We ran PBE on GeSiO4 [Cmmm] (at 8 GPa) (remark: without LO-TO splitting) and found that its highest optical phonon frequency at Γ is 885 cm^-1.
When tungsten diphosphide (WP2) [#139] is calculated with LDA (remark: doubtful: it includes the strain energy of another functional's geometry), the E_f is -0.1 eV per atom.
We ran PBE on LuScSi2O7 [#5] (+2.4% biaxial strain in the (100) plane) and found that its CBM effective mass is 2.51 mₑ.
When ScNbS4 [#10] (+2.25% biaxial strain in the (100) plane, other dimensions held) is calculated with rev-vdW-DF2, the density of states N(E) averaged over approximately EF ± 0.2 eV is 0.122 states/eV per atom, the ΔE vs. the undeformed cell is 9.837 meV atom⁻¹ and the average of the two in-plane principal stresses (tension taken as positive) is 3.313 GPa.
We ran PBE0@PBE on rock-salt PbTe [Fm-3m] (-1% biaxial strain in the (001) plane) and found that its computed VBM–CBM gap is 1.5 eV. In the lab, unstrained PbTe (Fm-3m) shows a band gap of 0.29 eV (bulk).
When TiMoN [#156] is calculated with PBE (remark: doubtful: it includes the strain energy of another functional's geometry), the E_f is -0.8 eV per atom.
When Co3NiSiPb [P3m1] is calculated with PBEsol, the calculated density is 10.21 g cm⁻³, the mean nearest-neighbour distance is 2.346 Å, the unit-cell parameter a is 3.935 Å, the length of lattice vector c is 5.707 Å and the avg. NN distance at the Pb site (11 neighbors) is 2.769 Å.
We ran PET-OMat-S (machine-learned potential) on Cd2BiAsSe6 [P31m] and found that its stiffness matrix element C44 is 2.89 GPa.
When SnSiC2 [P63mc] (-1.5% uniaxial strain along [11-20]) is calculated with HSE06@PBE, the computed VBM–CBM gap is 2.3 eV.
We ran PBE+D3(BJ) on VS2 [R3m] (on the lattice of NbS2) and found that its mean nearest-neighbour distance is 2.392 Å and its avg. NN distance at the V site (6 neighbors) is 2.393 Å.
When Ru2IrPdSi8 [#160] (at 6 GPa) is calculated with PBEsol, the V/N is 15 Å3/atom.
We ran PET-OMat-S (machine-learned potential) on Hf3P4 [#220] and found that its V/N is 17 Å3/atom.
We ran rev-vdW-DF2 on LuNi2B2C [I4/mmm] (+1.5% uniaxial strain along [110]) and found that its density of states N(E) averaged over approximately EF ± 0.2 eV is 0.488 states/eV per atom.
We ran LAK on indium triphosphide (InP3) [#166] (remark: doubtful) and found that its density of states N(E) averaged over approximately EF ± 0.2 eV is 0.066 states/eV per atom.
We ran LDA on a freestanding sheet of tantalum ditelluride (TaTe2) (+4.5% biaxial strain in its plane) and found that its WF is 5.3 eV.
When InGa3Al2N6 [#115] (-0.75% biaxial strain in the (110) plane) is calculated with PET-OMat-S (machine-learned potential), the ΔE vs. the undeformed cell is 1.069 meV atom⁻¹ and the average of the two in-plane principal stresses (tension taken as positive) is -1.907 GPa.
We ran PBEsol on LaCo2As2 [I4/mmm] (+3% biaxial strain in the (001) plane) and found that its unit-cell parameter a is 4.148 Å, its length of lattice vector c is 9.882 Å, its calculated density is 7.944 g cm⁻³, its mean nearest-neighbour distance is 2.525 Å, its min. As–1NN distance is 2.350 Å and its longest As bond length in the first coordination shell is 2.350 Å. Experimentally, unstrained LaCo2As2 (I4/mmm) has a = 4.054 Å (295 K, powder X-ray diffraction).
We ran rigid-ion Morse (force field) on ZrO2 [P42/nmc] (remark: doubtful) and found that its V/N is 11 Å3/atom. When ZrO2 (P42/nmc) is measured, the volume is 11.13 Å³/atom (diffraction).
When Co3PdSi4 [#146] (+1% biaxial strain in the (10-10) plane) is calculated with PBE, the computed VBM–CBM gap is 0.0 eV.
We ran PET-MAD-S 1.6 (machine-learned potential) on YGaO3 [P63/mmc] (at 3 GPa) and found that its V/N is 12 Å3/atom.
We ran PBEsol on Mg2GaAl3O8 [#8] (+2.4% uniaxial strain along [010], other dimensions held) and found that its CBM effective mass is 0.32 mₑ.
When Sr2CaMn4O8 [#65] is calculated with r²SCAN, the magnetization M is 1.1 μB/atom.
We ran PBE+U on Ca4Ni6O13 [#42] and found that its V/N is 16 Å3/atom.
We ran PET-OMAD-S (machine-learned potential) on NaH6TeO6F [#146] (-2.4% uniaxial strain along [0001]) and found that its V/N is 9 Å3/atom.